compound  space group  system  measured  theory  remark  average volume per atom [Å^3/atom]
W2Mo2S7Te  P3m1  +2.25% biaxial strain in the (0001) plane  -  GFN1-xTB (tight binding)  -  18.1
Al5Mo  R-3c  -  volume 15.47 Å³/atom (diffraction)  EAM (force field)  doubtful: it relaxed to a cell whose proportions differ from the given one's by over 8%  17.0